Simulation summary

Crystal & Symmetry & System & measured & Functional & Remark & Average volume per atom [Å³ per atom] \\
\hline
AuSnSb & P3m1, No. 156 & - & - & vdW-DF-cx & - & 25.0 \\
HfZr3Se6Te2 & P3m1 & +1.5% biaxial strain in the (0001) plane & - & rVV10 & - & 27.9 \\
AgAlSiO4 & I-4 & - & - & LDA & - & 12.9 \\
CaPd$_2$Sn & P4/mmm, No. 123 & - & - & PBEsol & - & 18.6 \\
trigonal BaSi2 & P-3m1 & - & volume = 25.20 Å³/atom (diffraction) & r2SCAN-L & - & 25.4 \\
Cr$_2$MoCo & Fm$\bar{3}$m, No. 225 & - & - & MACE-MPA-0 (machine-learned potential) & - & 12.7 \\
CaScTaPt$_2$ & I$\bar{4}$m2, No. 119 & - & - & optB88-vdW & - & 21.7 \\
Hg$_6$SSe$_2$Te$_3$ & P3m1, No. 156 & - & - & PET-OMAD-S (machine-learned potential) & - & 31.1 \\
Nb4Rh4Bi3Sb & P-43m & - & - & LDA & doubtful & 20.1 \\
Ti$_4$GeC$_2$P & P$\bar{6}$m2, No. 187 & - & - & LAK & - & 13.3 \\
titanium(II) selenide (TiSe) & P$\bar{6}$m2, No. 187 & - & TiSe (P63/mmc): volume = 17.06 Å³/atom (diffraction) & HISS+SOC & - & 16.5 \\
ScGaCO & R$\bar{3}$m, No. 166 & - & - & SevenNet-l3i5+D3(BJ) (machine-learned potential) & - & 11.9 \\
CuAu-I-type platinum manganese & - & - & volume = 14.66 Å³/atom (diffraction) & PBEsol & - & 13.9 \\
Li2GaAlSe4 & I-42m & - & - & r2SCAN+D4+SOC & - & 22.6 \\
Pt$_2$Ni$_2$CuRu$_3$ & Fmmm, No. 69 & -2% biaxial strain parallel to (001) & - & PBEsol & - & 12.7 \\
Ba2CaWO6 & I4/m & - & volume = 14.76 Å³/atom (diffraction) & PET-OMAD-S (machine-learned potential) & - & 14.6 \\